{"compound": "ScTeS", "space_group": "Cmcm", "system": "point defect Br_Te, 1 of 12 replaced", "method": "r²SCAN", "lattice parameter a [Å]": 3.965, "b-axis lattice constant [Å]": 14.77, "c [Å]": 5.253, "average distance from the dopant site to its 4 nearest neighbors [Å]": 2.956, "change in cell volume per atom [%]": 0.741}
{"compound": "Ga5Al2Sb7", "space_group": "I-4m2", "system": "point defect Sn_Sb (site 4 of 4), 14.3% Sn substitution", "method": "r²SCAN", "lattice parameter a [Å]": 4.323, "c [Å]": 43.55, "change in cell volume per atom [%]": 0.099}
{"compound": "ScGe2", "space_group": "Cmcm", "method": "r²SCAN", "lattice parameter a [Å]": 3.872, "b-axis lattice constant [Å]": 15.05, "c [Å]": 3.785}
{"compound": "Cs2GeCl5Br", "space_group": "I4mm", "system": "point defect Se_Br, 1 of 4 replaced", "method": "r²SCAN", "lattice parameter a [Å]": 7.468, "c [Å]": 10.18, "mean shortest interatomic distance from the doping site [Å]": 2.412, "change in cell volume per atom [%]": 0.012}
{"compound": "In2Te", "space_group": "P-3m1", "method": "r²SCAN", "lattice parameter a [Å]": 4.448, "c [Å]": 5.466, "density ρ [g cm⁻³]": 6.335, "avg. NN distance r_NN [Å]": 3.132, "avg. distance from In to its 6 NNs [Å]": 3.157, "lab value": "In2Te (phase not stated): density = 6.47 g/cm³"}
{"compound": "Zr2Ir3In2", "space_group": "R-3m", "method": "r²SCAN", "lattice parameter a [Å]": 4.609, "c [Å]": 21.79}
{"compound": "La4Sb3Bi", "space_group": "I4/mmm", "method": "r²SCAN", "lattice parameter a [Å]": 6.588, "c [Å]": 13.17}
{"compound": "BiSb2GaSe6", "system": "atomically thin sheet", "method": "PBEsol", "lattice parameter a [Å]": 4.005, "b-axis lattice constant [Å]": 6.797, "thickness between the outermost atoms [Å]": 7.136}
{"compound": "Tl2TcF6", "space_group": "P-3m1", "system": "point defect Pb_Tl, 1 of 6 replaced", "method": "r²SCAN", "lattice parameter a [Å]": 5.938, "c [Å]": 4.677, "average distance from the dopant site to its 12 nearest neighbors [Å]": 2.840}
{"compound": "CaMo2O4", "space_group": "Imma", "system": "vanadium replacing molybdenum, 1 of 8 replaced", "method": "HSE06", "lattice parameter a [Å]": 6.783, "c [Å]": 7.358, "average distance from the dopant site to its 6 nearest neighbors [Å]": 2.049, "change in cell volume per atom [%]": -0.597}
{"compound": "Ca5Sn3H", "space_group": "Fmmm", "system": "point defect Sr_Ca (4-fold site), 1 of 20 replaced", "method": "r²SCAN", "lattice parameter a [Å]": 11.62, "b-axis lattice constant [Å]": 11.62, "c [Å]": 14.90, "average distance from the dopant site to its 4 nearest neighbors [Å]": 3.308, "change in cell volume per atom [%]": 0.963}
{"compound": "LiTiP2O7", "space_group": "P21", "method": "r²SCAN", "lattice parameter a [Å]": 4.912, "b-axis lattice constant [Å]": 8.208, "c [Å]": 7.003}
{"compound": "Co6Pd", "space_group": "P-3m1", "method": "PBEsol", "lattice parameter a [Å]": 2.523, "c [Å]": 28.23}
{"compound": "TiGeO4", "space_group": "Cmmm", "system": "Ga substituting for Ge, 1 in 4", "method": "r²SCAN", "lattice parameter a [Å]": 6.414, "b-axis lattice constant [Å]": 6.419, "c [Å]": 2.913, "average distance from the dopant site to its 6 nearest neighbors [Å]": 1.970, "change in cell volume per atom [%]": 1.119}
{"compound": "Mg5VO6", "space_group": "C2/m", "system": "N substituting for O (site 2 of 2), 1 in 18", "method": "HSE06", "lattice parameter a [Å]": 5.178, "b-axis lattice constant [Å]": 8.952, "c [Å]": 5.180, "average distance from the dopant site to its 6 nearest neighbors [Å]": 2.084, "change in cell volume per atom [%]": 0.090}
{"compound": "Zr5Ga2C3", "space_group": "C2/m", "system": "point defect Ge_Ga, 1 of 6 replaced", "method": "r²SCAN", "lattice parameter a [Å]": 5.789, "b-axis lattice constant [Å]": 3.342, "c [Å]": 16.82, "average distance from the dopant site to its 12 nearest neighbors [Å]": 3.146, "change in cell volume per atom [%]": -0.476}
{"compound": "chalcostibite CuSbS2", "space_group": "Pnma", "system": "Ti substituting for Cu, 1 in 8", "method": "r²SCAN", "lattice parameter a [Å]": 6.184, "b-axis lattice constant [Å]": 3.805, "c [Å]": 14.31, "average distance from the dopant site to its 4 nearest neighbors [Å]": 2.417, "change in cell volume per atom [%]": 0.198}
{"compound": "Mo2AlC", "space_group": "R3m", "method": "r²SCAN", "lattice parameter a [Å]": 3.007, "c [Å]": 20.27}
{"compound": "HfRhNi4", "space_group": "F-43m", "system": "point defect Cu_Rh, 1 of 4 replaced", "method": "r²SCAN", "lattice parameter a [Å]": 6.665, "average distance from the dopant site to its 16 nearest neighbors [Å]": 2.790, "change in cell volume per atom [%]": -0.315}
{"compound": "HgZn7Se8", "space_group": "Pm", "system": "P substituting for Se (site 3 of 8), 1 in 16", "method": "r²SCAN", "lattice parameter a [Å]": 6.976, "b-axis lattice constant [Å]": 4.027, "c [Å]": 13.46, "average distance from the dopant site to its 4 nearest neighbors [Å]": 2.348, "change in cell volume per atom [%]": -1.051}
{"compound": "Cu2ZnSnSe4", "space_group": "I-42m", "system": "Rh substituting for Cu, 1 in 8", "method": "r²SCAN", "lattice parameter a [Å]": 5.713, "c [Å]": 11.41, "average distance from the dopant site to its 4 nearest neighbors [Å]": 2.433, "change in cell volume per atom [%]": 0.714}
{"compound": "Zr4GaGeC2", "space_group": "P-6m2", "method": "r²SCAN", "lattice parameter a [Å]": 3.341, "c [Å]": 13.88}
{"compound": "K3CuC4N4", "space_group": "R3c", "method": "r²SCAN", "lattice parameter a [Å]": 9.647, "c [Å]": 17.03}
{"compound": "CaYPt4In2", "space_group": "P-6m2", "method": "r²SCAN", "lattice parameter a [Å]": 4.553, "c [Å]": 9.038, "density ρ [g cm⁻³]": 11.66, "avg. NN distance r_NN [Å]": 2.808, "shortest interatomic distance d_min [Å]": 2.726}
{"compound": "Ti3C2O", "space_group": "C2/m", "system": "point defect Mo_Ti (site 1 of 2), 1 of 18 replaced", "method": "r²SCAN", "lattice parameter a [Å]": 5.274, "b-axis lattice constant [Å]": 9.146, "c [Å]": 5.297, "average distance from the dopant site to its 6 nearest neighbors [Å]": 2.196, "change in cell volume per atom [%]": 0.269}
{"compound": "AuZn5", "space_group": "P-62m", "system": "point defect Al_Zn (next to 3 Au and 9 Zn), 6.67% Al substitution", "method": "r²SCAN", "lattice parameter a [Å]": 4.652, "c [Å]": 4.726, "average distance from the dopant site to its 12 nearest neighbors [Å]": 2.765, "change in cell volume per atom [%]": 1.760}
{"compound": "Hf2ZrTiSi8", "space_group": "C222", "system": "point defect Al_Si (next to 2 Hf, 5 Si, 2 Ti and 1 Zr), 6.25% Al substitution", "method": "r²SCAN", "lattice parameter a [Å]": 8.556, "b-axis lattice constant [Å]": 8.863, "c [Å]": 5.004, "average distance from the dopant site to its 10 nearest neighbors [Å]": 2.783, "change in cell volume per atom [%]": 1.014}
{"compound": "Hg2Zn3Se5", "space_group": "Cm", "system": "point defect Ga_Zn (site 1 of 3), 1 of 9 replaced", "method": "r²SCAN", "lattice parameter a [Å]": 7.183, "b-axis lattice constant [Å]": 4.147, "c [Å]": 17.36, "change in cell volume per atom [%]": 1.202}
{"compound": "L12 TiRh3", "system": "point defect As_Ti, 1 of 8 replaced", "method": "r²SCAN", "lattice parameter a [Å]": 3.821, "average distance from the dopant site to its 12 nearest neighbors [Å]": 2.706, "change in cell volume per atom [%]": 0.014}
{"compound": "Fe5CoNi4", "space_group": "P4/m", "method": "r²SCAN", "lattice parameter a [Å]": 5.744, "c [Å]": 3.412, "density ρ [g cm⁻³]": 8.451, "avg. NN distance r_NN [Å]": 2.473, "shortest interatomic distance d_min [Å]": 2.469}
{"compound": "monoclinic FeAsO4", "method": "r²SCAN", "remark": "not the ground state", "lattice parameter a [Å]": 5.044, "b-axis lattice constant [Å]": 8.142, "c [Å]": 7.969, "lab value": "a = 5.012 Å (neutron powder diffraction, on the paper's own axes)"}
{"compound": "In4NP3", "space_group": "Amm2", "method": "r²SCAN", "lattice parameter a [Å]": 4.011, "b-axis lattice constant [Å]": 8.062, "c [Å]": 11.36}